Calculated properties

crystal; symmetry; system; theory; remark; highest optical phonon frequency at Γ [1/cm]; measured
ZrZnInAl; Pmmm; -; GGA-PBEsol; without LO-TO splitting; 302; -
beta-InSe; No. 194; +1% [0001] uniaxial strain; PET-MAD-S 1.6+D3(BJ) (machine-learned potential); without LO-TO splitting; 233; unstrained InSe (P63/mmc): highest zone-centre phonon 227 cm⁻¹ (micro-Raman at room temperature)
NaBeAs; P63/mmc; +1% biaxial strain in the (10-10) plane; r²SCAN; without LO-TO splitting; 578; -
Cu4P2O9; No. 62; lattice fixed to that of Ni4P2O9; MACE-MPA-0 (machine-learned potential); without LO-TO splitting; 1027; -
CaRu4Sb12; Im-3; -; GGA-PBEsol; without LO-TO splitting; 227; -
ZrRuCoGe; No. 216; -; PET-OMat-S (machine-learned potential); without LO-TO splitting; 216; -
Ga2TeSe; No. 186; (0001) in-plane biaxial strain of -1.6%; rev-vdW-DF2; without LO-TO splitting; 288; -
MnCd2; No. 123; -; GGA-PBEsol; "not the ground state; without LO-TO splitting"; 230; -
Pb2Zn2SeTe3; No. 115; -; GGA-PBEsol; without LO-TO splitting; 184; -
SrMn3O4; No. 123; -; MACE-MPA-0 (machine-learned potential); without LO-TO splitting; 482; -
4H-Ge; -; sheared by +3% between the [0001] and [11-20] axes; optB88-vdW; "doubtful: differences from other cells or methods may come from unequal k-meshes, smearings or other settings; without LO-TO splitting"; 273; Ge (Fd-3m): highest zone-centre phonon 300 cm⁻¹ (at room temperature, by Raman spectroscopy, on intrinsic Ge)
Cr4Al23; No. 194; -; SevenNet-0 (machine-learned potential); without LO-TO splitting; 357; -
HfV4Mo; No. 65; -; GGA-PBEsol; without LO-TO splitting; 279; -
NiCo3Ge3Si; No. 146; -; PET-OMat-S (machine-learned potential); without LO-TO splitting; 360; -
MnFe8Pt2Ni; No. 25; -; PET-OMat-S (machine-learned potential); without LO-TO splitting; 260; -
FePtNi3; Imm2; -; PET-OMat-S (machine-learned potential); without LO-TO splitting; 246; -